How well do first-principles methods describe NaCl-type ThP?

Cohesive energy
- calculated, GGA-PBE: 6.46 eV/atom
- calculated, r2SCAN meta-GGA: 6.4 eV/atom
- calculated, r²SCAN+rVV10: 6.69 eV/atom
- lab: 1270 kJ/mol, or 6.581 eV per atom (heats of formation)

Density
- calculated, r²SCAN+rVV10: 8.72 g/cm³
- calculated, GGA-PBE: 8.7 g/cm³
- calculated, GGA-PBEsol: 8.95 g/cm³
- calculated, r2SCAN meta-GGA: 8.64 g/cm³
- lab: 8.81 g/cm³ (NaCl type, 298 K, P-deficient)
- lab: 8.813 g/cm³ (X-ray)

Bulk modulus
- calculated, GGA-PBEsol: 122 GPa
- calculated, r2SCAN meta-GGA: 117 GPa
- lab: 137 GPa (high-pressure X-ray diffraction)

Formation energy
- calculated, r2SCAN meta-GGA: -1.741 eV/atom
- calculated, r²SCAN+rVV10: -1.739 eV/atom
- calculated, GGA-PBE: -1.578 eV/atom
- calculated, GGA-PBEsol: -1.564 eV/atom
- lab: -83.2 kcal/mol, or -1.8 eV/atom (formation enthalpy, single crystal, 298 K)
- lab: -361.3 kJ/mol, or -1.872 eV/atom (formation enthalpy, 298 K, relative to white phosphorus)

Volume
- calculated, r²SCAN+rVV10: 25.06 Å³/atom
- calculated, GGA-PBE: 25.11 Å³/atom
- calculated, GGA-PBEsol: 24.4 Å³/atom
- calculated, the RPA on the volume (on r²SCAN's orbitals): 24.69 Å³/atom
- calculated, r2SCAN meta-GGA: 25.26 Å³/atom
- lab: 24.80 Å³/atom (diffraction)

Resistivity at 300 K
- calculated, GGA-PBEsol: 11.82 μΩ cm
- calculated, PBEsol with spin–orbit coupling: 12 μΩ cm
- calculated, r2SCAN meta-GGA: 14 μΩ cm
- lab: 34 μΩ cm (rocksalt, 293 K, specimen not of high purity or density)